{"compound": "AlCu₃Ni₄", "space_group": "I4/mmm", "method": "r²SCAN", "bulk modulus B0 [GPa]": 191}
{"compound": "CrMoB₂", "space_group": "I4₁md", "method": "r²SCAN", "bulk modulus B0 [GPa]": 264}
{"compound": "In₃Pd₄Hf", "space_group": "I4/mmm", "method": "r²SCAN", "bulk modulus B0 [GPa]": 141}
{"compound": "Cu₄SrP₃", "space_group": "P4/mmm", "method": "r²SCAN", "bulk modulus B0 [GPa]": 105}
{"compound": "BiAl(BO3)2", "space_group": "R-3", "method": "r²SCAN+rVV10", "bulk modulus B0 [GPa]": 176}
{"compound": "C₅H₃O₅N₃", "space_group": "Pna2₁", "method": "r²SCAN+rVV10", "bulk modulus B0 [GPa]": 17}
{"compound": "Ni₃P₂", "space_group": "C2/m", "method": "r²SCAN", "bulk modulus B0 [GPa]": 180}
{"compound": "beta-zirconium nitride iodide", "method": "r²SCAN+rVV10", "bulk modulus B0 [GPa]": 51}
{"compound": "ordered Hg₀.₅Zn₀.₅Te", "space_group": "P4̄m2", "method": "GGA-PBEsol", "bulk modulus B0 [GPa]": 46}
{"compound": "Tl₂CuAs", "space_group": "R3m", "method": "r²SCAN", "bulk modulus B0 [GPa]": 23}
{"compound": "Ag₂BaSiS₄", "space_group": "I222", "method": "r²SCAN+rVV10", "bulk modulus B0 [GPa]": 52}
{"compound": "ScGeSe", "space_group": "P4/nmm", "method": "r²SCAN", "bulk modulus B0 [GPa]": 84}
{"compound": "SrNi4As2", "space_group": "R-3m", "method": "r²SCAN", "bulk modulus B0 [GPa]": 112}
{"compound": "AgMgInSe3", "space_group": "Cm", "method": "r²SCAN+rVV10", "bulk modulus B0 [GPa]": 52}
{"compound": "Al₂AuTh", "space_group": "Cmcm", "method": "r²SCAN", "bulk modulus B0 [GPa]": 113}
{"compound": "BiSnSe2Br", "space_group": "Pnma", "method": "r²SCAN+rVV10", "bulk modulus B0 [GPa]": 24}
{"compound": "Zn₃SeS₂", "space_group": "P3m1", "method": "r²SCAN+rVV10", "bulk modulus B0 [GPa]": 76}
{"compound": "potassium tungstate (K₂WO₄)", "space_group": "C2/m", "method": "r²SCAN+rVV10", "bulk modulus B0 [GPa]": 36}
{"compound": "ZrBaTeO₆", "space_group": "P3̄1c", "method": "r²SCAN+rVV10", "bulk modulus B0 [GPa]": 92}
{"compound": "ordered PdIn₀.₅Al₀.₅", "space_group": "P4/mmm", "method": "r²SCAN", "bulk modulus B0 [GPa]": 146}
{"compound": "Sr2CaRh", "space_group": "Cmcm", "method": "r²SCAN", "bulk modulus B0 [GPa]": 21}
{"compound": "Zn₄B₆O₁₃", "space_group": "I4̄3m", "measured": "bulk modulus = 196 GPa (from ultrasonic elastic constants)", "method": "r²SCAN", "bulk modulus B0 [GPa]": 201}
{"compound": "Mg3BN3", "space_group": "P4/mmm", "method": "r²SCAN", "bulk modulus B0 [GPa]": 124}
{"compound": "ZnNa₂S₂", "space_group": "Ibam", "method": "r²SCAN+rVV10", "bulk modulus B0 [GPa]": 38}
{"compound": "Pb₃MgLi₅", "space_group": "P6₃/mcm", "method": "r²SCAN", "bulk modulus B0 [GPa]": 31}
{"compound": "CdRh₆Si₃As", "space_group": "P6̄m2", "method": "r²SCAN", "bulk modulus B0 [GPa]": 209}
{"compound": "Sc5HfRh6", "space_group": "Cmmm", "method": "r²SCAN", "bulk modulus B0 [GPa]": 156}
{"compound": "Ti2ReRu", "space_group": "P4/mmm", "method": "r²SCAN", "bulk modulus B0 [GPa]": 235}
{"compound": "WTl₃O₇", "space_group": "Cmcm", "method": "r²SCAN", "bulk modulus B0 [GPa]": 125}
{"compound": "SnPa₁₅N₁₆", "space_group": "Im3̄m", "method": "GGA-PBEsol", "bulk modulus B0 [GPa]": 223}
{"compound": "AlAg₃", "space_group": "P4/nmm", "method": "r²SCAN", "bulk modulus B0 [GPa]": 102}
{"compound": "Ta3Te4", "space_group": "P63/m", "method": "r²SCAN+rVV10", "bulk modulus B0 [GPa]": 70}